Calculated properties

With r2SCAN+D4, we obtain for GeSiH$_{6}$Br$_{2}$ (Pc, no. 7) a cell volume per atom of 17 Å³ per atom.

With PBE, we obtain for Y$_{6}$Pd$_{2}$Al (Immm, no. 71) a volumetric mass density of 5.39 g/cc, a decomposition energy ΔE$_{d}$ (compound minus competing phases) of -4 meV per atom, a cohesive energy of 4.52 eV per atom and a D(E$_{F}$) of 0.91 per eV per atom.

Calculations on ScTiCo2 (Fm-3m) with r²SCAN yield a total magnetic moment per atom of 0.3 μ_B/atom.

Calculations on quadruple perovskite CaCu$_{3}$Mn$_{4}$O$_{12}$ with r2SCAN+U yield a cell volume per atom of 9 Å³ per atom. Measurements on it find a volume of 9.49 Å³/atom (diffraction).

With PBE, we obtain for MgHfN$_{2}$ (R$\bar{3}$m, no. 166) a total magnetic moment per atom of 0.0 μ_B/atom.

With r2SCAN+U, we obtain for RbCrF6 (R-3) a volumetric mass density of 3.49 g/cc and a decomposition energy ΔE$_{d}$ (compound minus competing phases) of -53 meV per atom.

Calculations on K2TiS3 (Cmc21) with PBE yield a volumetric mass density of 2.25 g/cc and a cohesive energy of 4.09 eV per atom.

Calculations on Sr$_{2}$FeGeO$_{5}$ (Cc, no. 9) with r2SCAN+U yield a cell volume per atom of 14 Å³ per atom.

Calculations on triclinic KTi₂VO₆ (P1̄) with r2SCAN+rVV10 yield a calculated minimum direct band gap of 0.82 eV.

Calculations on Re$_{6}$Co$_{6}$As (R$\bar{3}$m, no. 166) with r²SCAN yield a total magnetic moment per atom of 0.6 μ_B/atom.

Calculations on CaCO3 (Ama2) with HSE06 yield a cell volume per atom of 13 Å³ per atom. In the lab, it shows a volume of 12.22 Å³/atom (diffraction).

With HSE06, we obtain for SnIF (P4/nmm) a calculated minimum direct band gap of 2.22 eV.

Calculations on TmPdZn (P-62m) with PBE yield a formation energy from the elements of -0.8 eV per atom.

Calculations on Gd$_{3}$Pd$_{3}$Sb$_{2}$As (P3m1, no. 156) with r²SCAN yield a formation energy from the elements of -1.2 eV per atom.

With r2SCAN+U, we obtain for Rb2KFeF5 (Pccn) (remark: the magnetic order is undecided) a total magnetic moment per atom of 0.4 μ_B/atom.

Calculations on Ti$_{6}$InGaN$_{2}$ (Fm$\bar{3}$m, no. 225) with r²SCAN yield a total magnetic moment per atom of 0.0 μ_B/atom.

Calculations on MoOF$_{2}$ (Imma, no. 74) with r2SCAN+U yield a volumetric mass density of 3.81 g/cc and a decomposition energy ΔE$_{d}$ (compound minus competing phases) of 169 meV per atom.

Calculations on FeTc$_{2}$O$_{8}$ (C2/m, no. 12) with r2SCAN+rVV10 yield a volumetric mass density of 4.04 g/cc, a cohesive energy of 5.25 eV per atom and a D(E$_{F}$) of 0.22 per eV per atom.

Calculations on Zn$_{5}$(ClO$_{4}$)(NO$_{3}$)$_{9}$ (P1, no. 1) with r2SCAN+rVV10 yield a volumetric mass density of 3.03 g/cc, a decomposition energy ΔE$_{d}$ (compound minus competing phases) of 47 meV per atom and a cohesive energy of 3.64 eV per atom.

With PBEsol+DMFT at 600 K, we obtain for K2NiF4-type Sr$_{2}$MoO$_{4}$ (double counting: following, kelvin: 600) a magnetic-ion contribution to the states at the poorer edge of the DMFT gap (0 if there is no gap or a wide band sets it) of 0.0 %.

Calculations on calcium chromite (P2$_{1}$/m, no. 11) with r2SCAN+U yield a volumetric mass density of 4.22 g/cc. When CaCr2O4 (phase not stated) is measured, the density is 4.8 g/cm³ (pycnometry).

Calculations on Cs3CoO3I (P-1) with r2SCAN+U+rVV10 yield a total magnetic moment per atom of 0.0 μ_B/atom.

Calculations on RbInBr4 (I41/a) with HSE06 yield a calculated minimum direct band gap of 4.02 eV.

Calculations on SrGeB$_{2}$Se$_{6}$ (P3$_{2}$, no. 145) with PBEsol yield a volumetric mass density of 5.02 g/cc.